Simulation summary

## NaCaLaF6 (space group P3)
WC results
volume: 13.1 Å³/atom

## SnIn2CdO6 (space group R3, rhombohedral)
MS1 results
electron effective mass: 0.18 m_e

## CaY2Ru (space group P4/mmm)
MS-B86bl results
volume: 29.0 Å³/atom

## Zn2CuCd (space group P4/mmm, tetragonal), in the unit cell of AgCuZn2
HLE17 results
remark: doubtful
mean Fermi velocity: 12.89 10⁵ m/s

## V3Zr3N4 (space group R32, rhombohedral)
DFT-PBEsol results
volume: 11.7 Å³/atom

## Mg2Zn3S2Se3 (space group R3m)
BEEF-vdW results
volume: 23.7 Å³/atom

## La4TeSe3Cl4 (space group Fmm2, orthorhombic)
HSE06+D3(BJ) results
remark: doubtful: it relaxed to a cell whose proportions differ from the given one's by over 8%
formation energy: -2.34 eV/atom

## Nb2SrBa3O9 (space group P-3m1, trigonal), +3% uniaxial strain parallel to [11-20]
rev-vdW-DF2 results
computed smallest direct gap: 2.954 eV

## Ga4InN3As2 (space group R3m, rhombohedral)
DFT-r2SCAN results
density: 5.915 g/cm³
mean distance to the nearest neighbour: 2.060 Å
lattice constant a: 3.577 Å
lattice constant c: 44.51 Å
mean distance from the N site to its 4 nearest neighbours: 2.097 Å

## tetragonal MoBaO4
DFT-r2SCAN results
volume: 16.8 Å³/atom
lab value: volume = 16.67 Å³/atom (298 K, diffraction)

## ordered Na0.75Li0.25Br (space group Pm-3m, cubic)
PET-OMAD-S (machine-learned potential) results
shear modulus (Hill average): 13.33 GPa
Young's modulus (Hill average): 33.26 GPa
highest zone-centre vibration of the computed cell: 167.0 cm⁻¹
Poisson's ratio (Hill average): 0.248
longitudinal speed of sound in a polycrystal: 3.459 km/s
transverse speed of sound in a polycrystal: 2.003 km/s

## B2PAs (space group P-4m2, tetragonal), biaxial ε_∥ = +0.75%, (100) plane
PET-OMat-S (machine-learned potential) results
remark: without LO-TO splitting
highest zone-center phonon: 737 cm-1